* Zn₂BaSi₂O₇ (Cmcm): G0W0 from r2SCAN bandgap calculated with G0W0 6.43 eV
* CaBi2Te4 (R-3m): G0W0 from r2SCAN bandgap calculated with G0W0 1.16 eV
* wurtzite gallium nitride (P6₃mc): G0W0 from r2SCAN bandgap calculated with G0W0 3.57 eV; vs lab value: band gap 3.4 eV (bulk)
* rock-salt magnesium sulfide: G0W0 from r2SCAN bandgap calculated with G0W0 4.86 eV
* Cd4BeTe5 (I-4m2): G0W0 from r2SCAN bandgap calculated with G0W0 2.07 eV
* InSbSe (Pm): G0W0 from r2SCAN bandgap calculated with G0W0 1.53 eV
* V₃Ra₅O₁₂F (P6₃/m): G0W0 from r2SCAN bandgap calculated with G0W0 6.59 eV
* Li₄Ta₃NbO₁₂ (lithium tantalum niobium oxide) (R3): G0W0 from r2SCAN bandgap calculated with G0W0 5.66 eV; vs lab value: LiNb0.25Ta0.75O3 (alloy, R3c): band gap 4.18 eV (diffuse reflectance)
* ZnTaO₄ (zinc tantalum oxide) (P-1): G0W0 from r2SCAN bandgap calculated with G0W0 4.88 eV
* B3 beryllium sulfide: G0W0 from r2SCAN bandgap calculated with G0W0 4.87 eV; vs lab value: band gap 5.5 eV
* NbKOI₄ (C2): G0W0 from r2SCAN bandgap calculated with G0W0 1.87 eV
* AgZn₃InS₅ (silver zinc indium sulfide) (P1): G0W0 from r2SCAN bandgap calculated with G0W0 2.63 eV
* AgMg₂GaS₄ (silver magnesium gallium sulfide) (I-42m): G0W0 from r2SCAN bandgap calculated with G0W0 3.76 eV
* Li₃ScO₃ (lithium scandium oxide) (R-3): G0W0 from r2SCAN bandgap calculated with G0W0 7.76 eV
* strontium zinc tungstate (P2₁/c): G0W0 from r2SCAN bandgap calculated with G0W0 5.02 eV
* orthorhombic perovskite calcium hafnate: G0W0 from r2SCAN bandgap calculated with G0W0 6.92 eV
* Zn₂SiTe₄ (I-4): G0W0 from r2SCAN bandgap calculated with G0W0 1.93 eV
* perovskite holmium scandate: G0W0 from r2SCAN (remark: 4f levels left out) bandgap calculated with G0W0 7.24 eV; vs lab value: HoScO3 (Pnma): band gap 5.95 eV (film, ellipsometry)
* Bi4O7 (P-1): G0W0 from r2SCAN bandgap calculated with G0W0 2.38 eV; vs lab value: band gap 1.82 eV (powder, UV-vis diffuse reflectance)
* Zn₃PI₂Br (Pm): G0W0 from r2SCAN bandgap calculated with G0W0 3.11 eV
* NbTi₂AlSr₄O₁₂ (I4/mmm): G0W0 from r2SCAN bandgap calculated with G0W0 3.93 eV
* calcium ferrite-type CaAl₂O₄: G0W0 from r2SCAN bandgap calculated with G0W0 8.39 eV
* As₂Te₂Se (R-3m): G0W0 from r2SCAN bandgap calculated with G0W0 0.71 eV; vs lab value: As2Te2Se (amorphous): optical gap 0.83 eV (298 K, photon energy where absorption coefficient is about 8 cm-1, optical transmission)
* BiZrO4 (P-1): G0W0 from r2SCAN bandgap calculated with G0W0 2.49 eV
* Ba(IO₃)₂·H₂O (C2/c): G0W0 from r2SCAN bandgap calculated with G0W0 6.29 eV
* LiCaP (lithium calcium phosphide) (Pnma): G0W0 from r2SCAN bandgap calculated with G0W0 2.52 eV
* Cs₂OHCl (P2₁/m): G0W0 from r2SCAN bandgap calculated with G0W0 6.96 eV
* Mg2ZrO4 (Pbam): G0W0 from r2SCAN bandgap calculated with G0W0 6.56 eV
* AlSb3O6 (Cmc21): G0W0 from r2SCAN bandgap calculated with G0W0 4.69 eV
* chalcopyrite SnMgAs₂ (I-42d): G0W0 from r2SCAN bandgap calculated with G0W0 1.36 eV
* alpha-alumina (R-3c): G0W0 from r2SCAN bandgap calculated with G0W0 9.34 eV; vs lab value: band gap 8.8 eV (α (sapphire))
* Hg2BeTe3 (Cmc21): G0W0 from r2SCAN bandgap calculated with G0W0 1.35 eV